DFT results

monoclinic C10H12N2O6SZn (C2/c) by r²SCAN+rVV10 shifted to the HSE06 gap → RI (long-wavelength limit) 1.76, electronic contribution to the dielectric constant 3.08, refractive index at a wavelength of 589 nm 1.81, Δn (long-wavelength limit) 0.354, Δn at 589 nm 0.433, Abbe number 18
monoclinic SbNSe (P2_1/c) by r²SCAN + spin-orbit coupling → spin-splitting energy ΔE (VB) 0.00 meV, VB spin-splitting coefficient α 0.00 eV Å, conduction band spin-splitting energy 0.00 meV, CB spin-splitting coefficient α 0.00 eV Å
triclinic C6H20BGaO (P-1) by r²SCAN+rVV10 → average volume per atom 8 Å^3/atom [measured: volume = 9.39 Å³/atom (190 K, diffraction)]
monoclinic BaRhBi (C2/m) by r²SCAN+rVV10 → rigidity modulus 19.2 GPa, Young's modulus 50.2 GPa, Poisson ratio 0.31, density 8.43 g/cc, K 40.6 GPa, elastic anisotropy (universal index) 0.85